{"formula": "CaAgSn", "sg": "P6̄m2, hexagonal", "xc": "r2SCAN meta-GGA", "calculated electronic band gap [eV]": 0.00}
{"formula": "rhombohedral LaAlO3", "sg": "R-3c", "expt.": "static permittivity = 24 (perovskite, 300 K, length-dependent impedance measurement)", "xc": "HSE06 hybrid DFT", "static dielectric constant ε0": 26.2}
{"formula": "Mg2Ga2S5", "sg": "P-3m1", "xc": "vdW-DF3-opt2", "density [g/cc]": 3.20, "decomposition energy (negative if stable) [meV atom⁻¹]": 5}
{"formula": "AgSnF₆", "sg": "P1̄, triclinic", "xc": "HSE06 hybrid DFT", "remark": "without scattering by spins", "lattice thermal conductivity along the a axis at room temperature from the Boltzmann transport equation with HSE06 [W m-1 K-1]": 1.84, "lattice thermal conductivity along the b axis at room temperature from the Boltzmann transport equation with HSE06 [W m-1 K-1]": 1.34, "lattice thermal cond. κ_latt ∥ c (T = 300 K, HSE06, Boltzmann eq.) [W m-1 K-1]": 2.37, "κL,avg (300 K, isotopically pure, BTE, HSE06) [W m-1 K-1]": 1.73, "largest eigenvalue of the κl tensor at room temperature (HSE06 + BTE) [W m-1 K-1]": 2.39}
{"formula": "Cu2CdGeTeSe3", "sg": "Cm", "xc": "r2SCAN meta-GGA", "calculated Kane energy at the minimum direct band gap [eV]": 1.47}
{"formula": "Hf₂TiN₂", "sg": "R3̄m, rhombohedral", "xc": "r2SCAN meta-GGA", "incompressibility [GPa]": 214}
{"formula": "(1 0 2) CuAlTeS surface", "sg": "I2₁2₁2₁, orthorhombic", "xc": "r2SCAN meta-GGA", "surface energy per unit area [J/m^2]": 0.43}
{"formula": "ZnGaAlO₄", "sg": "Imma, orthorhombic", "xc": "HSE06 hybrid DFT", "calculated electronic band gap [eV]": 5.10}